First-principles data

loellingite FeAs2; PET-OMat-S (machine-learned potential); atomic volume 15.3 Å³ per atom; vs measured: volume = 15.19 Å³/atom (diffraction)
Nb2Ti3N5 (niobium titanium nitride) (I4/mmm), +3% uniaxial strain along [100]; DFT-LDA; atomic volume 9.8 Å³ per atom
ordered Ga0.5Al1.5O3 (R3); DFT (PBE); electron effective mass 0.39 m_0
L12 Pt3Ni, +0.5% biaxial strain in the (001) plane; SevenNet-l3i5 (machine-learned potential); ΔE vs. the undeformed cell 0.530 meV atom⁻¹; mean in-plane stress (negative in compression) 1.142 GPa
LiBiO3 (lithium bismuth oxide) (R-3c); DFT (PBE); atomic volume 12.4 Å³ per atom
B3 ZnO, +3% biaxial strain in the (111) plane, other dimensions held; PET-OMat-S (machine-learned potential); ΔE vs. the undeformed cell 19.68 meV atom⁻¹; mean in-plane stress (negative in compression) 7.968 GPa
PbZrS3 (lead zirconium sulfide) (Pnma); HSE06@PBE; computed minimum direct band gap 2.346 eV
ordered Mg0.25Cd0.25Zn0.5S (P3m1), -2% biaxial strain in the (0001) plane; DFT (PBEsol) (remark: without LO-TO splitting); highest-frequency Γ mode without LO–TO splitting 391 cm-1
CsBa2PI2 (P-6m2); DFT-LDA; bulk modulus 26 GPa
YAgSTe (Pmm2), on the lattice of ScAgSTe; DFT (PBEsol) (remark: doubtful); electron effective mass 0.44 m_0
β-PbO2; r2SCAN meta-GGA (remark: without LO-TO splitting); highest-frequency Γ mode without LO–TO splitting 637 cm-1; vs measured: highest zone-centre phonon = 653 cm⁻¹ (Raman)
SbBN2 (Pmmn); DFT-LDA; density of states N(E) averaged over approximately EF ± 0.2 eV 0.262 states/eV per atom
Ta2O5 (tantalum oxide) (Cmmm); DFT-LDA; crystal density 7.705 g cm⁻³; mean nearest-neighbour distance 1.927 Å; a 3.822 Å; cell length b 12.95 Å; unit-cell edge length c 3.849 Å; smallest separation between any tantalum atom and another atom 1.895 Å; vs measured: Ta2O5 (α, orthorhombic (low)): density = 8.3 g/cm³
4H-SiC, at 3 GPa; DFT (PBE); computed band-gap energy 2.23 eV; vs measured: SiC (4H polytype, P63mc) at ambient pressure: band gap = 3.26 eV
intermetallic GaSn11 (Cm), -2.4% biaxial strain in the (001) plane, other dimensions held; DFT (PBEsol) (remark: doubtful); ΔE vs. the undeformed cell 12.32 meV atom⁻¹
Mo4Se5Te3 (Pm); optB88-vdW; computed band-gap energy 0.73 eV
WTi2VS8 (tungsten titanium vanadium sulfide) (Cmm2), +2.4% biaxial strain in the (001) plane; r2SCAN meta-GGA; largest Ti–ligand distance in the first coordination shell 2.552 Å; out-of-plane strain ε⊥ for the (001) orientation -1.582 %
fluorite-type CoSi2; r2SCAN meta-GGA (remark: without LO-TO splitting); highest-frequency Γ mode without LO–TO splitting 351 cm-1
BaPbZr2O6 (barium lead zirconium oxide) (Amm2); BLYP; atomic volume 15.6 Å³ per atom
Sr3Hf2SnO9 (strontium hafnium tin oxide) (P4/mmm); DFT (PBE); harmonic mean of the directional hole effective masses 1.349 m_0
β-Ge3N4 (P6_3/m), started as P63/m; DFT (PBEsol); low-frequency dielectric constant 10.2; vs measured: Ge3N4 (amorphous): static permittivity = 8 (CVD film)
CuZnF3 (copper zinc fluoride) (Cmcm), at 16 GPa; DFT (PBE); a 3.049 Å; cell length b 9.102 Å; unit-cell edge length c 7.251 Å; crystal density 6.136 g cm⁻³; mean nearest-neighbour distance 2.044 Å
BiNbO4 (bismuth niobium oxide) (I-4m2), at 10 GPa; DFT (PBE); computed band-gap energy 0.84 eV; vs measured: BiNbO4 (phase not stated) at ambient pressure: band gap = 3.5 eV
ordered Hf0.5Zr0.5O2 (P-4m2), -1% uniaxial strain along [100]; PET-OMAD-S (machine-learned potential); ΔE vs. the undeformed cell 0.848 meV atom⁻¹; stress along the uniaxial loading direction (positive for tension) -2.476 GPa